Computed values

Pd2MnSb [Pm-3m, No. 221]
functional: TPSS
electronic DOS in a window of about ±0.4 eV centered on the Fermi energy: 0.406 states/eV per atom
spin polarization ratio near the Fermi energy: -8.64 %
largest on-site spin moment: 3.962 μ_B
observed: Pd2MnSb (Fm-3m): ordered moment 4.4 μB (for Mn, magnetic and neutron diffraction study)

MnPBr [Pca21, No. 29], magnetic moments reversed on every other (001) plane
functional: DFT-PBE
electronic DOS in a window of about ±0.4 eV centered on the Fermi energy: 0.545 states/eV per atom
largest on-site spin moment: 2.122 μ_B
E − E_FM (FM-initialized reference): -71.32 meV per Mn atom

ZrHf7N8 [P-6m2, No. 187], (10-10) in-plane biaxial strain of -2%
functional: DFT-PBEsol
electronic DOS in a window of about ±0.4 eV centered on the Fermi energy: 0.220 states/eV per atom
strain energy: 18.98 meV atom⁻¹
average in-plane stress (σ_xx + σ_yy)/2 (tensile > 0): -13.65 GPa

WGe2SiO8 [Cmm2, No. 35]
functional: DFT-PBE
electronic DOS in a window of about ±0.4 eV centered on the Fermi energy: 0.240 states/eV per atom

TiKH3 [Pm-3m, No. 221]
functional: LDA (VWN)
remark: not the ground state; doubtful
electronic DOS in a window of about ±0.4 eV centered on the Fermi energy: 0.683 states/eV per atom

Sn2CuAu [C2/m, No. 12], uniaxial ε_[001] = -3%, ε_⊥ = 0
functional: DFT-PBEsol
electronic DOS in a window of about ±0.4 eV centered on the Fermi energy: 0.360 states/eV per atom

Cd8S2Se5Te [Pm]
functional: rev-vdW-DF2
electronic DOS in a window of about ±0.4 eV centered on the Fermi energy: 0.161 states/eV per atom

Cr3P [I-4, No. 82], (001) in-plane biaxial strain of +1%
functional: DFT (LDA)
remark: doubtful: the average over energy may be far from the value at the Fermi level itself, and can even change the other way
electronic DOS in a window of about ±0.4 eV centered on the Fermi energy: 1.027 states/eV per atom

Sr2BaGe3O9 [P4/mmm, No. 123], (110) in-plane biaxial strain of +4.5%
functional: DFT (r2SCAN)
electronic DOS in a window of about ±0.4 eV centered on the Fermi energy: 0.179 states/eV per atom
strain energy: 52.26 meV atom⁻¹
average in-plane stress (σ_xx + σ_yy)/2 (tensile > 0): 15.29 GPa

CrZrHfN3 [P3m1, No. 156], uniaxial strain ∥ [1-100]: -0.75%
functional: DFT (r2SCAN)
electronic DOS in a window of about ±0.4 eV centered on the Fermi energy: 0.267 states/eV per atom
largest on-site spin moment: 2.340 μ_B

Ni4SeTe3 [P-6m2]
functional: optB86b-vdW
remark: doubtful: the average over energy may be far from the value at the Fermi level itself, and can even change the other way
electronic DOS in a window of about ±0.4 eV centered on the Fermi energy: 0.679 states/eV per atom

Ni2Hf3Si3 [Cmcm, No. 63], (001) in-plane biaxial strain of +1.5%
functional: DFT (r2SCAN)
electronic DOS in a window of about ±0.4 eV centered on the Fermi energy: 0.435 states/eV per atom

NbZrHf2O8 [Pmm2, No. 25], (001) in-plane biaxial strain of -0.8%
functional: DFT (LDA)
remark: doubtful
electronic DOS in a window of about ±0.4 eV centered on the Fermi energy: 0.311 states/eV per atom

NbV2TiO8 [Immm, No. 71], +1.5% shear deformation between [100] and [001]
functional: DFT-PBEsol
electronic DOS in a window of about ±0.4 eV centered on the Fermi energy: 0.468 states/eV per atom
spin polarization ratio near the Fermi energy: 85.83 %
largest on-site spin moment: 1.028 μ_B
strain energy: 0.768 meV atom⁻¹
stress in shear: 1.583 GPa

vanadium monosulfide [Cmcm, No. 63]
functional: DFT-PBE
electronic DOS in a window of about ±0.4 eV centered on the Fermi energy: 0.736 states/eV per atom

SnPbSi [Pm], on the lattice of SnGeSi
functional: DFT-PBE
electronic DOS in a window of about ±0.4 eV centered on the Fermi energy: 0.483 states/eV per atom